First-principles data

[r2SCAN meta-GGA] In5As3Sb2(001) slab (C2/m, No. 12), film 13.1 angstroms in thickness: calculated band gap = 0.00 eV; vs measured: InAs0.6Sb0.4 (random alloy without CuPt ordering, F-43m): band gap = 0.12 eV (film, 13 K, photoluminescence)
[HSE06 hybrid DFT] LaYCu2 (Fm-3m), (110) surface, 9.9 Å film: calculated band gap = 0.00 eV
[rSCAN] CoPtNi3Al3 intermetallic (Amm2, No. 38): calculated band gap = 0.00 eV
[HSE12s] Cu2SiS3(010) slab (Fdd2, No. 43), film 11.0 angstroms in thickness: calculated band gap = 2.22 eV; vs measured: bulk Cu2SiS3 (phase not stated): band gap = 2.56 eV
[r2SCAN meta-GGA] MgAg8Sn2 (C2/m), (110) surface, 3.9 Å film: calculated band gap = 0.00 eV
[DFT (PBEsol)] LaAg2AlIn (P4/mmm): calculated band gap = 0.00 eV
[r2SCAN meta-GGA] V4Pt (R-3m), (10-11) surface, 10.5 Å film: calculated band gap = 0.00 eV
[OFR2] Co2PtNi3 intermetallic (R-3m, No. 166): calculated band gap = 0.00 eV
[DFT (PBEsol)] magnesium zinc tungsten nitride (Mg3ZnW4N8) (C2/m, No. 12): calculated band gap = 0.65 eV
[GW (G0W0@r2SCAN)] LaBrI2(001) slab (P21/m, No. 11), film 7.5 angstroms in thickness: calculated band gap = 5.69 eV
[r2SCAN+D3(BJ)-ATM] yttrium indium selenide (Y5InSe4) (I4/m, No. 87), (001) facet, film 8.7 angstroms in thickness: calculated band gap = 0.00 eV
[r2SCAN meta-GGA] actinium gallium fluoride (AcGaF6) (R-3m, No. 166): calculated band gap = 7.17 eV
[SCAN] calcium oxide (CaO2) (Pna21, No. 33), (010) facet, film 5.4 angstroms in thickness: calculated band gap = 2.17 eV
[rVV10] GdSI (Pmmn, No. 59): calculated band gap = 1.39 eV
[HISS+SOC] Al2Ga3PAs4(010) slab (Cm, No. 8), film 4.0 angstroms in thickness: calculated band gap = 2.72 eV
[HSE06+D3(BJ)] Ti2STe3 (Pm, No. 6), two-dimensional crystal, 1 monolayer: calculated band gap = 0.00 eV
[mBEEF] sodium bismuth zirconium sulfide (Na3Bi3ZrS8) (R-3m, No. 166): calculated band gap = 2.30 eV
[HSE06 hybrid DFT] SrN6 (Fddd), (010) surface, 8.6 Å film: calculated band gap = 4.78 eV
[r2SCAN meta-GGA] La2PdNiCu intermetallic (P21/m, No. 11), (010) facet, film 14.5 angstroms in thickness: calculated band gap = 0.00 eV
[HSE06 hybrid DFT] YMoN3 (P21/m), (010) surface, 3.6 Å film: calculated band gap = 2.52 eV
[r2SCAN meta-GGA] B2NP (P-4m2): calculated band gap = 1.48 eV
[HSE06 hybrid DFT] TiRh4Al5 (P4/mmm), (110) surface, 4.2 Å film: calculated band gap = 0.00 eV
[DFT (PBEsol)] Pt5Ni intermetallic (P-62m, No. 189), (10-10) facet, film 8.1 angstroms in thickness: calculated band gap = 0.00 eV
[revM11] Nb2La2CaBa3O12 (Pm, No. 6): calculated band gap = 10.58 eV
[HSE06 hybrid DFT] lithium manganese fluoride (LiMnF4) (P21/c, No. 14), (010) facet, film 7.0 angstroms in thickness: calculated band gap = 4.25 eV
[HISS] Pd3In (P63/mmc), (0001) surface, 20.4 Å film: calculated band gap = 0.00 eV
[HSE06 hybrid DFT] chalcopyrite BeGeN2: calculated band gap = 4.46 eV; vs measured: BeGeN2 (Pmc21): band gap = 4.9 eV (powder, diffuse reflectance)
[HISS] calcium indium nitride (Ca3InN3) (Cmcm, No. 63), (001) facet, film 10.0 angstroms in thickness: calculated band gap = 1.54 eV
[RS-DDH] LiBSe2 (I-42d): calculated band gap = 3.05 eV
[SCAN+rVV10] hafnium zirconium molybdenum oxide (HfZrMoO6) (P1, No. 1): calculated band gap = 0.00 eV
[MVS] BaHfS3 (Cmcm): calculated band gap = 0.93 eV
[HSE12] TiRh5Zn2 intermetallic (I4/mmm, No. 139), (100) facet, film 5.9 angstroms in thickness: calculated band gap = 0.00 eV